First-principles data

Compound, Space group, Case, experiment, Theory, Result
Li2Mg2InGaO6, C2, -, -, LAK, calculated direct band gap 4.350 eV
BeCdHgSe3, P3m1, on the lattice of BeCdHgS3, -, DFT-LDA, calculated direct band gap 0.509 eV
ThOsH6, R-3m, +1% biaxial strain in the (10-10) plane, -, DFT (PBEsol), calculated direct band gap 2.390 eV
Ge2N2O, Cmc21, "+2% uniaxial strain along [010], other dimensions held", -, HSE06 hybrid DFT, calculated direct band gap 4.423 eV
TlPbGaF6, P3, -, -, r2SCAN meta-GGA, calculated direct band gap 4.804 eV
Cs4Li4PoTe3, I4mm, -, -, HSE06 hybrid DFT, calculated direct band gap 2.911 eV
CaO2, Cmcm, -, -, DFT-LDA, calculated direct band gap 2.688 eV
NaCaSb, F-43m, -, -, r2SCAN meta-GGA, calculated direct band gap 2.229 eV
MgZnO2, P-6m2, -, "MgZnO2 (alloy, P63mc): band gap 4.5 eV (film)", DFT (PBEsol), calculated direct band gap 1.917 eV
MgHgZnSe3, P3m1, "-3% biaxial strain in the (11-20) plane, other dimensions held", -, HSE06 hybrid DFT, "calculated direct band gap 1.289 eV; E(ε) − E(0) 18.86 meV/atom; average in-plane normal stress (+ tensile, − compressive) -4.048 GPa"
RbO3Cl, R3m, -, -, WC, calculated direct band gap 4.607 eV
LaSc3InN5, Imm2, -, -, HSE06 hybrid DFT, calculated direct band gap 1.063 eV
K2YBiS4, P2/m, "+2.25% uniaxial strain along [100], other dimensions held", -, HSE06 hybrid DFT, calculated direct band gap 2.981 eV; E(ε) − E(0) 3.766 meV/atom; applied uniaxial stress (σ > 0 for tension) 1.987 GPa
Li3MoO3F3, R3, +1% biaxial strain in the (0001) plane, -, DD-PBE0, calculated direct band gap 7.467 eV
ilmenite-type ZnGeO3, -, -1.2% biaxial strain in the (0001) plane, -, DSH, calculated direct band gap 6.141 eV
Y6MoO12, R-3, +4.5% shear strain between [11-20] and [1-100], -, DFT-LDA, calculated direct band gap 2.351 eV